{"compound": "Ni8CrGe7Te8O48", "space_group": "C2", "method": "r2SCAN+U", "ΔE_f [eV per atom]": -1.44}
{"compound": "SrZrN₂", "space_group": "P6₃/mmc, No. 194", "system": "(101̄0) face", "method": "r²SCAN", "γ_surf [J m⁻²]": 1.07}
{"compound": "Zr2C", "space_group": "R-3m", "method": "RPA on RPBE's orbitals, for r2SCAN+rVV10's lowest face", "γ_RPA [J m⁻²]": 1.77}
{"compound": "Y₃Au₇Sn₃", "space_group": "P6₃/m, No. 176", "method": "r²SCAN", "modulus of rigidity [GPa]": 24, "E [GPa]": 66}
{"compound": "KCaReO5", "space_group": "P4/nmm", "method": "r²SCAN", "net spin moment [Bohr magnetons per atom]": 0.00}
{"compound": "Sr3P2H4", "space_group": "C2/m", "method": "HSE", "calculated bandgap energy [eV]": 1.73}
{"compound": "Zn₁₁VO₁₂", "space_group": "R3, No. 146", "system": "(112̄0) face", "method": "r²SCAN", "remark": "on the Zn5VO6 side of (11−20), N next to V, H to O", "NH₃ dissociated-state energy with the fragments next to each other (r2SCAN meta-GGA) [eV]": -0.84}
{"compound": "ZnBeO2", "space_group": "Pna21", "method": "HSE", "ΔE_f [eV per atom]": -2.17}
{"compound": "YInAl2O6", "space_group": "Pmn21", "system": "(001) surface", "method": "r²SCAN", "γ_surf [J m⁻²]": 1.66}
{"compound": "La₂NiSi", "space_group": "P2₁/m, No. 11", "method": "r²SCAN", "bulk modulus B [GPa]": 62}
{"compound": "Cs₄Li₃MgBiTe₃", "space_group": "C2/m, No. 12", "method": "HSE06+D3", "ΔE_f [eV per atom]": -1.08}
{"compound": "ScHfN₂", "space_group": "P4/mmm, No. 123", "system": "(001) face", "method": "r²SCAN", "γ_surf [J m⁻²]": 1.62}
{"compound": "α-cristobalite silicon dioxide", "space_group": "P4₁2₁2, No. 92", "method": "r²SCAN", "calculated bandgap energy [eV]": 6.36, "measured": "SiO2 (amorphous, fused silica): band gap 8.7 eV"}
{"compound": "KSc22C17", "space_group": "P-1", "method": "r²SCAN", "density ρ [g/cm^3]": 3.27, "decomposition energy ΔE_d (compound minus competing phases) [meV per atom]": 98, "atomization energy per atom [eV per atom]": 6.00, "DOS at E_F [per eV per atom]": 0.36}
{"compound": "Ta₈WN₉", "space_group": "R3m, No. 160", "method": "r²SCAN", "net spin moment [Bohr magnetons per atom]": 0.00}
{"compound": "ScV₂O₄", "space_group": "R3m, No. 160", "method": "r²SCAN", "remark": "the magnetic order is undecided", "net spin moment [Bohr magnetons per atom]": 0.29}
{"compound": "Ca₂Mo₃As₃", "space_group": "P6̄m2, No. 187", "method": "r²SCAN", "volume [Å3/atom]": 21.0}
{"compound": "Sn(BF₄)F", "space_group": "P2₁, No. 4", "method": "r2SCAN+rVV10", "ΔE_f [eV per atom]": -2.84}
{"compound": "Ca2WTeO8", "space_group": "I-4", "method": "DD-RSH-CAM with spin-orbit coupling", "calculated DD-RSH-CAM minimum direct gap minus fundamental gap [eV]": 0.06}
{"compound": "La₂Sc₂O₅", "space_group": "Imma, No. 74", "method": "r²SCAN", "density ρ [g/cm^3]": 5.68, "decomposition energy ΔE_d (compound minus competing phases) [meV per atom]": 88, "atomization energy per atom [eV per atom]": 6.81, "DOS at E_F [per eV per atom]": 0.04}
{"compound": "Ag₂CuSeBr₂", "space_group": "Imm2, No. 44", "system": "(132) face", "method": "r²SCAN", "γ_surf [J m⁻²]": 0.18}
{"compound": "PbSn3O8", "space_group": "C2/c", "method": "r2SCAN+rVV10", "modulus of rigidity [GPa]": 78, "E [GPa]": 204}
{"compound": "Bi₂Ga₄O₉", "space_group": "Pbam, No. 55", "method": "G0W0@r2SCAN", "bandgap calculated with G0W0 [eV]": 4.77, "measured": "band gap 2.75 eV (powder)"}
{"compound": "zinc sulphide", "space_group": "P6₄22, No. 181", "method": "GGA-PBEsol", "volume [Å3/atom]": 17.3, "measured": "ZnS (4-layer polytype, P63mc): volume 19.81 Å³/atom (diffraction)"}
{"compound": "Sc₅AsSe₄", "space_group": "Immm, No. 71", "system": "(105) face", "method": "r²SCAN", "WF [eV]": 3.15}
{"compound": "CoPt₄", "space_group": "I4/mmm, No. 139", "method": "r²SCAN", "ΔE_f [eV per atom]": -0.08}
{"compound": "Zn₅TeS₆", "space_group": "P4₂/mmc, No. 131", "method": "HSE", "calculated min. direct gap [eV]": 0.48}
{"compound": "arsenic selenide", "space_group": "R3, No. 146", "method": "r2SCAN+rVV10", "modulus of rigidity [GPa]": 7, "E [GPa]": 19, "measured": "As2Se3 (amorphous): shear modulus 6.87 GPa (glass, listed for glass transition range), Young's modulus 17.39 GPa"}
{"compound": "SrCu₁₆Be₇Si₈Te₃₂", "space_group": "P4̄2m, No. 111", "method": "HSEsol", "ΔE_f [eV per atom]": -0.27}
{"compound": "mercuric telluride", "space_group": "P4₂/mnm, No. 136", "method": "r2SCAN+rVV10", "calculated bandgap energy [eV]": 0.00, "measured": "HgTe (F-43m): band gap 0 eV (a semimetal, at an unstated temperature)"}
{"compound": "Ba₂ScIrO₃", "space_group": "Cmcm, No. 63", "method": "r²SCAN", "net spin moment [Bohr magnetons per atom]": 0.00}
{"compound": "gold", "space_group": "P6₃/mmc, No. 194", "method": "r2SCAN+rVV10", "volume [Å3/atom]": 18.7, "measured": "Au (Fm-3m): volume 16.88 Å³/atom (293 K, diffraction)"}